DFT results

Pb2Ge2SSe2Te, atomically thin sheet
functional: DFT-r2SCAN
remark: doubtful
electron affinity χ: 3.10 eV

PdSeS (P21/c), N substituting for S, 1 in 8
functional: DFT-PBE
remark: doubtful: it includes the strain energy of another functional's geometry
substitution energy: 2.21 eV

Ti3Ta2Si3 (Ama2), Sb substituting for Si (site 3 of 3), 1 in 12
functional: DFT-r2SCAN
a-axis length: 5.196 Å
b: 7.559 Å
lattice parameter c: 12.97 Å
average bond length at the dopant site (11 nearest neighbors): 2.847 Å
ΔV/V (per-atom volumes): 1.869 %

orthorhombic NbWMo2S8 (No. 25), H_i^{×}, 24-atom cell
functional: r²SCAN+D3(BJ)
maximum host-atom displacement Δr_max: 0.042 Å

tetragonal TaSiAs (No. 129), H_i^{×}, 24-atom cell
functional: DFT-PBE
maximum host-atom displacement Δr_max: 0.117 Å

monoclinic yttrium niobate (No. 4)
functional: DFT-PBEsol
a-axis length: 5.154 Å
b: 5.167 Å
lattice parameter c: 5.328 Å

triclinic Ga3Al3As4P2 (No. 1)
functional: revPBE+D3(BJ)
remark: doubtful: it includes the strain energy of another functional's geometry
GaAlAs2–GaAlP2 mixing energy (Cm endmembers as reference): 0.313 meV per atom

HfSe (P-6m2), (11-20) surface, 5.2 Å film
functional: rSCAN
remark: doubtful
N(E) within ~0.2 eV of EF: 0.758 states/eV per atom

C3Si (P-4m2), neutral C vacancy (next to 2 C and 2 Si), under +1% of biaxial strain in the (001) plane, 32-atom cell
functional: DFT-PBEsol
mean radial displacement of the defect's first coordination shell (positive outward): 0.078 Å
maximum host-atom displacement Δr_max: 0.340 Å

rhombohedral silver(10-11) surface (No. 166), 9.8 Å film
functional: DFT-PBEsol
surface energy σ: 1.04 J m⁻²
experiment: Ag (Fm-3m): mean surface energy 1.13 J/m²

monoclinic HfSnSe2Te2 (No. 6), atomically thin sheet, 1 layer
functional: r²SCAN+D3(BJ)
remark: doubtful
vacuum work function: 5.53 eV

rock-salt lithium bromide(001) surface, 16.5 Å film
functional: DFT-PBEsol
electron affinity χ: 1.66 eV

monoclinic zinc metastannate (No. 12)
functional: DFT-PBE
calculated energy band gap: 1.57 eV
experiment: ZnSnO3 (R-3): optical gap 3.7 eV (at an unstated temperature, by optical absorption)

orthorhombic ZrTiSi2 (No. 31)
functional: DFT-PBE
volume: 16.4 Å³/atom

rhombohedral InGa3AlP5(11-20) surface (No. 160), 5.9 Å film
functional: DFT-r2SCAN
ionisation energy: 5.69 eV

zinc-blende gallium antimonide(110) surface, 12.8 Å film
functional: WC
remark: doubtful: it includes the strain energy of another functional's geometry
surface energy σ: 0.55 J m⁻²

rhombohedral silver bismuth sulfide(11-20) surface (No. 166), 6.2 Å film
functional: PBEsol+D3(BJ)
electron affinity χ: 4.50 eV

tetragonal Sc2PBr3 (No. 123), P_Br^{×} (2-fold site), 24-atom cell, from the pure elements
functional: DFT-PBEsol
remark: doubtful: it includes the strain energy of another functional's geometry
E_form: 3.19 eV

CdCl2-type CoCl2 (R-3m), sheet, 4 layers
functional: DFT-PBE
maximum atom-resolved spin moment: 2.456 μB

CdCl2, S substituting for Cl in a sheet, 1 in 24
functional: DFT-PBEsol
remark: doubtful
ionisation energy: 7.39 eV

tetragonal lithium thiogallate(110) surface (No. 122), 10.0 Å film
functional: SevenNet-0 (machine-learned potential)
surface energy σ: 0.46 J m⁻²

cubic magnesium oxide (No. 225)
functional: rSCAN
calculated smallest valence-to-conduction band gap at the same k-point: 5.696 eV
experiment: band gap 7.8 eV

triclinic Al2TaNbN4O2 (No. 1), V_O^{×} (next to 1 Al and 1 Ta), 30-atom cell
functional: PBE0
calculated maximum gap around the Fermi energy: 3.369 eV
calculated E_LUMO − E_HOMO: 3.369 eV

trigonal Mg6S2Se3Te (No. 156), V_Mg^{×} (next to 3 Se and 1 Te), 48-atom cell, from the pure elements
functional: PET-OMat-S (machine-learned potential)
E_form: 4.00 eV

LaLuTa2O8 (C2), Nb substituting for Ta (site 1 of 2), 1 in 4
functional: DFT-PBE
a-axis length: 7.126 Å
b: 11.21 Å
lattice parameter c: 5.136 Å
average bond length at the dopant site (4 nearest neighbors): 1.901 Å
ΔV/V (per-atom volumes): 0.036 %

rutile germanium dioxide(110) surface, 12.5 Å film
functional: DFT-PBEsol
electron affinity χ: 6.39 eV

orthorhombic tungsten diphosphide (No. 36)
functional: DFT-PBE
volume: 14.9 Å³/atom
experiment: volume 14.64 Å³/atom (diffraction)

tetragonal HfZrGe2O8 (No. 119), Sb_Ge (site 1 of 2), 1 in 6
functional: DFT-PBEsol
a-axis length: 6.721 Å
lattice parameter c: 6.386 Å
average bond length at the dopant site (4 nearest neighbors): 1.933 Å
ΔV/V (per-atom volumes): 2.285 %

CaCl2 (Fm-3m)
functional: PET-MAD-S 1.6+D3(BJ) (machine-learned potential)
enthalpy of formation: -2.79 eV per atom
experiment: CaCl2 (Pnnm): formation enthalpy -795.7 kJ/mol (298 K, experimental value from the JANAF tables)

hexagonal SrMg4Ti (No. 187)
functional: DFT-PBEsol
N(E) within ~0.4 eV of EF: 0.867 states/eV per atom
degree of spin polarisation around EF: -7.13 %
maximum atom-resolved spin moment: 1.012 μB

cubic Li3Bi (Fm-3m), In substituting for Li (next to 4 Bi and 4 Li), 2.08% In
functional: revPBE
remark: doubtful: the moment doesn't fit the electron count, so bands are partly filled on this k-mesh
net magnetic moment of the simulation cell (spin only): 0.731 μB
maximum atom-resolved spin moment: 0.090 μB

tetragonal BaLi2GeS4(100) surface (No. 121), 13.4 Å film
functional: r²SCAN+D3(BJ)
ionisation energy: 6.35 eV